NaMn7O7F in P3m1; r2SCAN (remark: not the ground state); magnetic moment 2.19 μB/atom
zinc-blende cadmium(II) selenide; r2SCAN; hole mass (harmonic mean over directions) 0.226 m_e; shear modulus (Hill average) 15.09 GPa; Young's modulus (Hill average) 41.26 GPa; elastic constant C11 63.09 GPa; elastic constant C12 46.43 GPa [experiment: CdSe (F-43m): Young's modulus 53 GPa (film, on GaSb (211)B substrate, nanoindentation); CdSe (P63mc): hole mass 0.6 m_e (density-of-states), shear modulus 15.3 GPa]
Mg1 Se2 in #139; LDA; volume 20.6 Å³/atom
Cd2SSe in R-3m; PBEsol; volume 21.1 Å³/atom
orthorhombic tridymite (silicon(IV) oxide) in #20, +3% [010] uniaxial strain; SevenNet-0+D3(BJ) (machine-learned potential); volume 15.0 Å³/atom [experiment: unstrained SiO2 (C2221): volume 15.08 Å³/atom (diffraction)]
ordered InP0.5As0.5 in #156; GW (G0W0 from PBE); computed band gap 0.58 eV
Hg2SnSe2Te in I4/mmm; PET-OMat-S (machine-learned potential); formation energy -0.12 eV/atom
ordered Ga0.5Al0.5N in #160, under uniaxial strain of +1.5% in the [11-20] direction, other dimensions fixed; PBEsol; energy relative to the unstrained cell 2.817 meV/atom; uniaxial stress, positive in tension 5.581 GPa